DFT results

Crystal, Space group, Case, Method, Result, experimental value
trigonal ScIn2Ga3N6, P31m, -, MACE-MPA-0 (machine-learned potential), E_f -0.47 eV per atom, -
orthorhombic Ge2N2O, Cmc21, -, HSE03, theoretical direct band gap 3.864 eV, -
monoclinic ZnGeO3, Cm, -, DFT-PBE, E_f -1.41 eV per atom, -
Cu2O, Pn-3m, at 2 GPa, rigid-ion Morse (force field), volume 12.8 Å^3/atom, Cu2O (Pn-3m) at ambient pressure: volume = 12.96 Å³/atom (diffraction)